CaCuFeF7 (C2/c) | PBE+U | average volume per atom 13.8 Å^3/atom
hcp Pd | MS2 | average volume per atom 14.7 Å^3/atom [expt.: Pd (Fm-3m): volume = 14.75 Å³/atom (diffraction)]
K2TaCl6 (Fm-3m) | PBEsol | average volume per atom 25.9 Å^3/atom [expt.: volume = 27.72 Å³/atom (293 K, diffraction)]
L10 AuAg, -3% uniaxial strain along [100] | MACE-MPA-0 (machine-learned potential) | average volume per atom 17.8 Å^3/atom
Co3PtNiSi5 (P4mm) | PBE | average volume per atom 11.7 Å^3/atom
ZnPbSeTe (P3m1) | MACE-MPA-0 (machine-learned potential) | average volume per atom 34.0 Å^3/atom
Sn7Si (P-43m) | PBE | average volume per atom 34.3 Å^3/atom
Ga2InAl2N5 (R3m), -1% biaxial strain in the (0001) plane | LDA | average volume per atom 9.2 Å^3/atom